MACE-MPA-0 (machine-learned potential) run on Sc3Te2S2 (C2/m) finished: lowest optical phonon frequency at Γ (imaginary shown as negative) = 68.17 1/cm
r2SCAN meta-GGA run on NbIr2Al (Fm-3m) finished: near-Fermi-level density of states (DOS, window half-width ≈ 0.2 eV) = 1.348 states/eV per atom, Fermi velocity averaged over the Fermi surface = 2.395 10⁵ m/s
EAM (force field) run on Ti3Fe2Ag (P4/mmm) (remark: without LO-TO splitting) finished: maximum zone-center phonon frequency (no LO-TO splitting) = 279 1/cm
MS2 run on Mg2HfPb (P4/mmm) finished: calculated VBM–CBM gap = 0.0 eV
r2SCAN meta-GGA run on La2Ru3CoIn4 (P-4m2) finished: density = 8.282 g/cm^3, average nearest-neighbor distance = 2.741 angstrom, unit-cell edge length a = 4.702 angstrom, c-axis lattice parameter = 9.967 angstrom, average distance from the In site to its 5 nearest neighbors = 2.634 angstrom
HSE06 hybrid DFT run on ordered Sr0.5Ca0.5P2 (C2) (remark: without LO-TO splitting) finished: maximum zone-center phonon frequency (no LO-TO splitting) = 490 1/cm
PET-OMat-S (machine-learned potential) run on Fe5Ir4 (I4/mmm) (remark: not the ground state) finished: Hill-averaged shear modulus G_H = 98.01 GPa, Hill Young's modulus E_H = 230.6 GPa, c11 = 264.5 GPa, c12 = 20.30 GPa, c13 = 74.22 GPa, c33 = 202.8 GPa
DFT-LDA run on AuAlSnSe4 (P1) (remark: doubtful) finished: energy relative to the I-4 ordering = 34.53 meV/atom
rev-vdW-DF2 run on SnGeS3 (P21/c) finished: average volume per atom = 24 Å3/atom; vs experiment: volume 24.47 Å³/atom (diffraction)
r2SCAN meta-GGA run on chalcopyrite ZnSiAs2 (I-42d), -2.4% biaxial strain in the (110) plane finished: ΔE vs. the undeformed cell = 13.54 meV/atom, mean in-plane stress σ_∥ (positive = tensile) = -4.215 GPa
HSE06 hybrid DFT run on Ta4Pt3 (P6/mmm) finished: calculated VBM–CBM gap = 0.0 eV
r2SCAN meta-GGA run on WVSiGe3 (C2) finished: average distance from the V site to its 14 nearest neighbors = 2.865 angstrom
MACE-MPA-0 (machine-learned potential) run on VRu2MoN4 (P3m1) finished: formation enthalpy = -0.1 eV/atom
r2SCAN meta-GGA run on Sr3NiN3 (Cmcm) finished: magnetization M = 0.0 μ_B/atom
HSE06 hybrid DFT run on Ba6ZrO8 (Fm-3m), +2.25% shear strain between [110] and [001] finished: calculated minimum direct energy gap = 4.020 eV, ΔE vs. the undeformed cell = 1.336 meV/atom, stress in shear = 0.933 GPa
r2SCAN-L run on NaRhS2 (P-3m1) finished: m_e* = 0.43 mₑ